## HfZrGeSiO₈ (space group I4̄), +2.25% uniaxial strain along [100]
r2SCAN results
computed lowest direct band-gap energy E_dir: 4.633 eV

## SnBiSbTe₄, sheet, +1% uniaxial strain in its plane, at right angles to a shortest lattice vector
PBEsol results
computed lowest direct band-gap energy E_dir: 0.827 eV

## gallium mononitride (GaN)
PBE results
computed lowest direct band-gap energy E_dir: 1.710 eV
experiment: band gap = 3.4 eV (2H)

## sodium metaniobate (NaNbO₃) (space group Amm2)
WC results
computed lowest direct band-gap energy E_dir: 2.963 eV
experiment: NaNbO3 (Pbcm): smallest direct gap = 4.45 eV (295 K, spectroscopic ellipsometry)

## In₄GaBN₆ (space group Cm)
r2SCAN results
computed lowest direct band-gap energy E_dir: 0.931 eV

## Li₂TaNbO₆ (space group R3), -0.75% biaxial strain in the (11-20) plane
PBEsol results
computed lowest direct band-gap energy E_dir: 3.526 eV

## alpha-germanium(II) selenide (space group Pnma), -2% biaxial strain in the (100) plane
HSE06@PBE results
computed lowest direct band-gap energy E_dir: 1.155 eV
experiment: unstrained GeSe (Pnma): smallest direct gap = 1.15 eV (single crystal, room-temperature absorption)

## SnGeS₄, sheet
HSE06 results
computed lowest direct band-gap energy E_dir: 1.966 eV

## rutile GeO2 (space group P42/mnm)
HSE06 results
computed lowest direct band-gap energy E_dir: 3.737 eV
experiment: optical gap = 5.35 eV (rutile, direct-allowed transition)

## cubic perovskite lead(II) zirconate
PBE0@PBE results
computed lowest direct band-gap energy E_dir: 4.178 eV

## Ga2S2Te (space group I41md), +1.6% biaxial strain in the (001) plane
HSE06@PBE results
computed lowest direct band-gap energy E_dir: 3.120 eV

## CsRbBa₂Cl₆ (space group P4/mmm), on the lattice of CsRbPb2Cl6
PBE0@PBE results
computed lowest direct band-gap energy E_dir: 6.523 eV